Computed values

Q: What does rigid-ion Morse (force field) give for GeSiO4 in I4_1md?
A: The volume is 8.9 Å³ per atom.

Q: What does GAM give for InZnAgTi in P4mm?
A: The volume is 18.4 Å³ per atom.

Q: What does BLYP give for Cu2PtTi in P4/mmm?
A: The volume is 14.9 Å³ per atom.

Task: estimate the HSE06 hybrid DFT result for Ga3Cd3Sb3Se2S in Cm.
Answer: volume 28.4 Å³ per atom

Q: What does DFT (PBEsol) give for IrCdRbBr4Cl2 in C2?
A: The volume is 32.2 Å³ per atom.

Q: What does rigid-ion Morse (force field) give for B3 MgO?
A: The volume is 12.1 Å³ per atom.
In experiments on MgO (Fm-3m), the volume is 9.35 Å³/atom (300 K, diffraction).

Q: What does DFT-LDA give for Al5Ru in Pmmm?
A: The volume is 14.6 Å³ per atom.

Task: estimate the MS1 result for Sn2Mg in R-3m.
Answer: volume 27.3 Å³ per atom

Q: What does PET-MAD-S 1.6 (machine-learned potential) give for Sn2Ca3GeTe6 in P1?
A: The volume is 32.1 Å³ per atom.

Q: What does GFN1-xTB (tight binding) give for Al2InP3 in P6322 (-1.2% biaxial strain in the (10-10) plane)?
A: The volume is 18.5 Å³ per atom.

Q: What does BEEF-vdW give for Te2O3F2 in P-1 (+2% biaxial strain in the (001) plane)?
A: The volume is 16.9 Å³ per atom.

Q: What does HISS+SOC give for GaAlTa8Ge2 in P422?
A: The volume is 16.6 Å³ per atom.